When Hf2VMo2 [No. 166] is calculated with DFT (PBEsol), the volume is 16.8 Å³ per atom.
When orthorhombic Sb2S3 (+1% [001] uniaxial strain) is calculated with rVV10, the volume is 25.6 Å³ per atom. Measurements on unstrained Sb2S3 (Pnma) find a volume of 24.33 Å³/atom (225 K, diffraction).
When Sc2CuIn [No. 123] (external pressure of 1 GPa) is calculated with r2SCAN meta-GGA, the volume is 19.4 Å³ per atom.
When K2ZnGeO4 [No. 82] is calculated with SevenNet-l3i5 (machine-learned potential), the volume is 15.9 Å³ per atom.
When Fe6MnPdB4 [No. 38] is calculated with DFT (PBEsol), the volume is 9.1 Å³ per atom.
When LaYCoNiSe6 [No. 146] is calculated with DFT (PBEsol), the volume is 19.8 Å³ per atom.
When Ga4P2AsSb [No. 156] is calculated with PET-OMat-S (machine-learned potential), the volume is 23.8 Å³ per atom.
When HfRuCoAl [No. 216] is calculated with optB86b-vdW, the volume is 14.3 Å³ per atom.
When BaN2 [No. 139] is calculated with MS-B86bl, the volume is 18.9 Å³ per atom. When BaN2 (C2/c) is measured, the volume is 18.39 Å³/atom (295 K, diffraction).
We ran DFT (PBEsol) on In3Se2S2 [C2/m] and found that its volume is 23.3 Å³ per atom.
When Sc6In4AlGa [I4/mmm] is calculated with r2SCAN meta-GGA, the volume is 21.1 Å³ per atom.
When SrMg2InSn [Fmm2] is calculated with rMS-RPBEl, the volume is 28.7 Å³ per atom.